Calculated properties

With r2SCAN, we obtain for ordered In0.5Ga0.5O (R-3m, no. 166) a lattice constant a of 2.990 Å, a c-axis length of 19.60 Å, a volumetric mass density of 7.109 g/cm^3, an average nearest-neighbor distance of 2.064 Å and an average nearest-neighbor distance around In (CN = 2) of 2.257 Å.
With r2SCAN, we obtain for Al2CFe2La2 (C2/m, no. 12) a lattice constant a of 11.33 Å, a lattice constant b of 4.172 Å, a c-axis length of 7.457 Å, a volumetric mass density of 5.668 g/cm^3, an average nearest-neighbor distance of 2.227 Å and a β (conventional cell) of 130.8 deg.
With r2SCAN, we obtain for magnetite (iron(II,III) oxide) (pressure: 20 GPa) a lattice constant a of 8.218 Å, a volumetric mass density of 5.542 g/cm^3, an average nearest-neighbor distance of 1.906 Å, a min. O–1NN distance of 1.866 Å, a longest O–neighbour distance in the first coordination sphere of 2.006 Å and a volumetric strain of -8.034 %. Experiment gives Fe3O4 (Fd-3m) at ambient pressure a = 8.385 Å (10 K, diffraction). Experiment gives Fe3O4 (magnetite, Fd-3m) at ambient pressure a density of 5.2 g/cm³ (synthetic).
Calculations on H6PdSr (R-3m, no. 166) (-0.75% strain applied along the [0001] axis) with r2SCAN yield a lattice constant a of 4.836 Å, a c-axis length of 12.24 Å, a volumetric mass density of 4.023 g/cm^3, an average nearest-neighbor distance of 1.749 Å, a min. H–1NN distance of 1.617 Å and a longest H–neighbour distance in the first coordination sphere of 1.617 Å.
With r2SCAN, we obtain for As3Ga4InP2 (R3m, no. 160) a lattice constant a of 4.009 Å, a c-axis length of 49.19 Å, a volumetric mass density of 4.949 g/cm^3 and an average nearest-neighbor distance of 2.417 Å.
With r2SCAN+D3(BJ), we obtain for TeS2 (P-3m1) (-1.5% biaxial strain in the (0001) plane) a lattice constant a of 3.733 Å, a c-axis length of 5.951 Å, a volumetric mass density of 4.434 g/cm^3, an average nearest-neighbor distance of 2.665 Å, a min. Te–1NN distance of 2.665 Å and a longest Te–neighbour distance in the first coordination sphere of 2.665 Å.
Calculations on Ir3Mg (Imm2, no. 44) (pressure: 12 GPa) with r2SCAN yield a lattice constant a of 2.712 Å, a lattice constant b of 8.685 Å, a c-axis length of 4.693 Å, a volumetric mass density of 18.06 g/cm^3, an average nearest-neighbor distance of 2.629 Å and a min. Ir–1NN distance of 2.620 Å.
With r2SCAN, we obtain for Hf2IrNbO8 (Cmm2, no. 35) a lattice constant a of 6.742 Å, a lattice constant b of 6.761 Å, a c-axis length of 6.279 Å, a volumetric mass density of 8.936 g/cm^3 and an average nearest-neighbor distance of 2.012 Å.
With r2SCAN, we obtain for ilmenite-type magnesium metasilicate (+3% strain applied along the [0001] axis) a lattice constant a of 4.714 Å, a c-axis length of 13.94 Å, a volumetric mass density of 3.728 g/cm^3, an average nearest-neighbor distance of 1.817 Å, a min. Si–1NN distance of 1.771 Å and a longest Si–neighbour distance in the first coordination sphere of 1.829 Å. When unstrained MgSiO3 (akimotoite, R-3) is measured, a = 4.744, c = 13.566 Å (298 K). When unstrained MgSiO3 (ilmenite, R-3) is measured, the density is 3.8 g/cm³ (298 K).
With r2SCAN, we obtain for AlAs2In4Sb3 (Imm2, no. 44) a lattice constant a of 4.443 Å, a lattice constant b of 4.462 Å, a c-axis length of 31.43 Å, a volumetric mass density of 5.337 g/cm^3 and an average nearest-neighbor distance of 2.701 Å.
Calculations on RuTa3 (P4/mmm, no. 123) with r2SCAN yield a lattice constant a of 3.201 Å, a c-axis length of 6.553 Å, a volumetric mass density of 15.92 g/cm^3, an average nearest-neighbor distance of 2.781 Å and an average nearest-neighbor distance around Ta (CN = 8) of 2.804 Å.
With r2SCAN, we obtain for AgMgPd2 (C2/m, no. 12) a lattice constant a of 5.893 Å, a lattice constant b of 5.888 Å, a c-axis length of 3.645 Å, a volumetric mass density of 9.057 g/cm^3, an average nearest-neighbor distance of 2.767 Å and an average nearest-neighbor distance around Ag (CN = 12) of 2.827 Å.
Calculations on F3K2Rb (Immm, no. 71) with r2SCAN (remark: doubtful: two programs disagree under PBEsol) yield a lattice constant a of 3.697 Å.
Calculations on CaNi3Al2 (P6/mmm) (at 4 GPa) with r2SCAN yield a lattice constant a of 5.172 Å, a c-axis length of 3.731 Å, a volumetric mass density of 5.189 g/cm^3, an average nearest-neighbor distance of 2.489 Å, a min. Ni–1NN distance of 2.389 Å and a longest Ni–neighbour distance in the first coordination sphere of 2.586 Å.
With r2SCAN, we obtain for lead dioxide (C2/m, no. 12) a lattice constant a of 15.59 Å, a lattice constant b of 3.396 Å, a c-axis length of 5.021 Å, a volumetric mass density of 9.005 g/cm^3, an average nearest-neighbor distance of 2.164 Å and a β (conventional cell) of 95.06 deg. Measurements on PbO2 (β, P42/mnm) find a density of 9.375 g/cm³ (single crystal).
With r2SCAN, we obtain for LiLuS2 (I4_1/amd, no. 141) a lattice constant a of 5.318 Å, a c-axis length of 10.99 Å, a volumetric mass density of 5.256 g/cm^3, an average nearest-neighbor distance of 2.661 Å and an average nearest-neighbor distance around Lu (CN = 6) of 2.661 Å.